Crystal & Symmetry & Case & Functional & Remark & Result & experiment \\
\hline
MnFeCoNi & I-4m2 & - & PBEsol & - & near-Fermi-level density of states (DOS, window half-width ≈ 0.2 eV) 1.172 states/eV per atom; average electron speed at the Fermi level 2.510 10⁵ m/s; near-E_F spin polarization 37.39 %; Hill shear modulus 132.9 GPa; VRH Young's modulus 336.7 GPa; stiffness matrix element C11 329.1 GPa & MnFeCoNi (Fm-3m): shear modulus = 77 GPa (polycrystal) \\
AuCl₃ & P2₁/c & +2.25% biaxial strain in the (001) plane & revPBE0 & - & calculated E_g 3.1 eV & - \\
ordered Al₂S₁.₅SeTe₀.₅ & Cm & - & MVS & - & near-Fermi-level density of states (DOS, window half-width ≈ 0.2 eV) 0.095 states/eV per atom & - \\
Nb₇C₂N₅ & Immm & - & PBEsol & - & near-Fermi-level density of states (DOS, window half-width ≈ 0.4 eV) 0.433 states/eV per atom & - \\
SrMgAg₄Sn₂ & R-3m & - & PBEsol & - & enthalpy of formation -0.2 eV/atom & - \\
Cd2Al2Se3Te2 & P-3m1 & - & r²SCAN+D3(BJ) & - & electron effective mass 0.33 mₑ & - \\
Cd₂AuZn₃ & R-3m & -1% biaxial strain in the (0001) plane & PBEsol & - & V/N 17 A^3/atom & - \\
Pd3Co & P63/mmc & +1.5% biaxial strain in the (0001) plane & PBEsol & - & a-axis length 5.463 Å; c-axis length 4.323 Å; ρ 11.24 g/cm^3; mean nearest-neighbour (NN) spacing 2.656 Å; minimum first-shell coordination distance d_min of Pd 2.656 Å; longest center-to-vertex distance in the Pd coordination polyhedron 2.790 Å & - \\
CoNi₅ & C2/m & - & PBEsol & - & near-Fermi-level density of states (DOS, window half-width ≈ 0.2 eV) 1.310 states/eV per atom; near-E_F spin polarization -75.71 %; largest atomic spin magnetic moment 1.708 Bohr magnetons & - \\
ordered Mg₀.₅Zn₀.₅Pd & P4/mmm & P4/mmm order with 67% unlike pairs & r²SCAN+SOC & - & V/N 15 A^3/atom & - \\
TiW₃Co₈ & P3m1 & - & PET-OMat-S (machine-learned potential) & - & V/N 12 A^3/atom & - \\
Hf₃AlN₂ & Immm & - & PBEsol & - & minimum optical phonon frequency ω_min at the Γ point (imaginary modes negative) -88.67 cm-1 & - \\
C₂₂H₁₄N₂ & P2₁/c & at 2 GPa & PBEsol+D3 & - & V/N 8 A^3/atom & C22H14N2 (P21/c) at ambient pressure: volume = 9.59 Å³/atom (293 K, diffraction) \\
Li₂MnSnSe₄ & I-4 & +1.5% biaxial strain in the (110) plane & PBEsol & - & V/N 25 A^3/atom & - \\
GaIn5As3Sb3 & Pmm2 & - & SevenNet-l3i5 (machine-learned potential) & without LO-TO splitting & maximum zone-center phonon frequency (no LO-TO splitting) 201 cm-1 & - \\
GaSb & Pa-3 & - & optPBE-vdW & - & incompressibility 41 GPa & GaSb (zincblende, F-43m): bulk modulus = 57.8 GPa \\